Computed values

With MACE-MPA-0+D3(BJ) (machine-learned potential), we obtain for CdSeO4 (Pmn21) a mean atomic volume of 14 A^3/atom.
With PBEsol, we obtain for Hf4PdPtNi2Si4 (Pm) a mean atomic volume of 17 A^3/atom.
Calculations on Zn4N2HF (F222) with PBEsol (remark: doubtful: it relaxed to a cell whose proportions differ from the given one's by over 8%) yield a mean atomic volume of 11 A^3/atom.
With PET-OMat-S (machine-learned potential), we obtain for La2Al4Sn3Si (Amm2) (remark: doubtful: it relaxed to a cell whose proportions differ from the given one's by over 8%) a mean atomic volume of 24 A^3/atom.
With HISS, we obtain for Cu4Sn3Pb5 (P-43m) a mean atomic volume of 24 A^3/atom.
With PBEsol, we obtain for MoPt5 (Cmmm) a mean atomic volume of 15 A^3/atom.
Calculations on Y2ScNiZn2 (P2/m) with r²SCAN yield a mean atomic volume of 20 A^3/atom.
With PBEsol, we obtain for Zr2CoGe (P2_1/m) a mean atomic volume of 17 A^3/atom.
With PET-OMat-S (machine-learned potential), we obtain for Ag2In (I4_1/amd) a mean atomic volume of 20 A^3/atom.
With PET-OMat-S (machine-learned potential), we obtain for Sr2AgCuBiAs (Cm) a mean atomic volume of 27 A^3/atom.
With PET-OMat-S (machine-learned potential), we obtain for ScHf5C6 (C2/m) a mean atomic volume of 13 A^3/atom.
With optB88-vdW, we obtain for ordered Sn0.5Si0.5 (P2_1) a mean atomic volume of 25 A^3/atom.
With rVV10, we obtain for TaCoTe2 (P2_1/c) a mean atomic volume of 23 A^3/atom. Experimentally, TaCoTe2 (P21/c) has a volume of 22.21 Å³/atom (298 K, diffraction).
Calculations on Li2AgVS3Se (Cm) with r²SCAN (remark: doubtful: two programs disagree under PBEsol) yield a mean atomic volume of 27 A^3/atom.
With PET-OMAD-S (machine-learned potential), we obtain for alpha-molybdenum diboride (P6/mmm) a mean atomic volume of 9 A^3/atom. Experimentally, MoB2 (P6/mmm) has a volume of 8.36 Å³/atom (diffraction).
With PET-OMat-S (machine-learned potential), we obtain for ScNaNbVO7 (P1) a mean atomic volume of 15 A^3/atom.